| Compound | Symmetry | System | Theory | Result | measured |
|---|---|---|---|---|---|
| Ba2In4SnZn3 | P-4m2 | - | DFT-PBEsol | density of states within about 0.4 eV of the Fermi energy 0.387 states/eV per atom | - |
| AgBa4Zn | P4/mmm | Ag-site Pd, dopant: Pd, 25% | DFT-r2SCAN | density of states within about 0.4 eV of the Fermi energy 0.968 states/eV per atom | - |
| Fe5Ni2Pd2Pt | P4mm | Fe-site Co (next to 4 Fe, 4 Ni and 4 Pd), dopant: Co, 20% | DFT-PBEsol | density of states within about 0.4 eV of the Fermi energy 0.919 states/eV per atom; DOS spin polarization near EF -56.56 %; net magnetic moment of the simulation cell (spin only) 15.37 μ_B; highest spin magnetic moment among all atomic sites 2.913 μ_B | - |
| BaZn5 | Cmcm | Ca substituting for Ba, 1 in 4 | r²SCAN+D3(BJ)-ATM | density of states within about 0.4 eV of the Fermi energy 0.364 states/eV per atom | - |
| LaMnSi | P4/nmm | - | DFT-PBEsol | density of states within about 0.4 eV of the Fermi energy 0.857 states/eV per atom; DOS spin polarization near EF -47.20 %; highest spin magnetic moment among all atomic sites 1.778 μ_B | ordered moment 3.27 μB (powder, for Mn, 1.4 K, neutron diffraction) |
| NiV3 | Pm-3n | Ni-site Sb, dopant: Sb, 25% | BLYP | density of states within about 0.4 eV of the Fermi energy 1.409 states/eV per atom | - |
| Mo15Ta | Pm-3m | Mo-site Pb (site 2 of 4), 1-in-30 replacement | DFT-HSE06 | density of states within about 0.4 eV of the Fermi energy 0.425 states/eV per atom | - |
| S2Se8Sn3Ta2 | P3m1 | - | optB88-vdW | density of states within about 0.4 eV of the Fermi energy 0.310 states/eV per atom | - |